HISS gives LaRh2Si2N (space group I4/mmm, #139) (+4.5% biaxial strain in the (100) plane) a mean atomic volume of 16.2 A^3/atom. r2SCAN meta-GGA predicts that Cd5SnS4Se2 (space group P-3m1) has a mean atomic volume of 21.8 A^3/atom. r2SCAN meta-GGA gives ordered SnS0.4Se0.6 (space group R-3m, #166) a mean atomic volume of 26.1 A^3/atom. Experimentally, unstrained CaTe (Fm-3m) has a volume of 31.93 Å³/atom (diffraction). DFT-LDA gives CaTe (space group P63/mmc, #194) (+0.5% uniaxial strain along [1-100]) a mean atomic volume of 30.4 A^3/atom. EAM (force field) gives Ti2Ag (space group I4/mmm, #139) (+2% uniaxial strain along [100]) a mean atomic volume of 18.0 A^3/atom. vdW-DF3-opt1 predicts that In3Ga2Al2As7 (space group I-4m2) has a mean atomic volume of 25.2 A^3/atom. r2SCAN meta-GGA gives NiInGe (space group F-43m, #216) a mean atomic volume of 17.4 A^3/atom. AM05 gives Sc3Al4Ge2 (space group P-62m, #189) a mean atomic volume of 17.7 A^3/atom. r²SCAN+rVV10 gives NaIn3P2Te2 (space group P-4m2, #115) (-1% biaxial strain in the (001) plane) a mean atomic volume of 30.6 A^3/atom. GGA-PBEsol predicts that LaLiSTe (space group R-3m) (-0.75% biaxial strain in the (10-10) plane) has a mean atomic volume of 26.5 A^3/atom. PET-OMAD-S (machine-learned potential) predicts that Hg3Zn4Te7 (space group I-4m2) has a mean atomic volume of 30.7 A^3/atom. r2SCAN meta-GGA gives V3C2Si (space group P63/mmc) a mean atomic volume of 10.5 A^3/atom. Experimentally, unstrained ZrN (Fm-3m) has a volume of 11.99 Å³/atom (diffraction). r²SCAN+D3(BJ) gives rock-salt ZrN (space group Fm-3m, #225) (+3% biaxial strain in the (111) plane) a mean atomic volume of 12.3 A^3/atom. PET-MAD-S 1.6 (machine-learned potential) gives cubic perovskite MgSnO3 a mean atomic volume of 12.6 A^3/atom. HSE06 hybrid DFT predicts that Cr3Fe3Ir2N2 (space group Fmmm, #69) (remark: doubtful) has a mean atomic volume of 12.7 A^3/atom. GGA-PBEsol gives RuNiAl2 (space group Fm-3m) a mean atomic volume of 12.4 A^3/atom.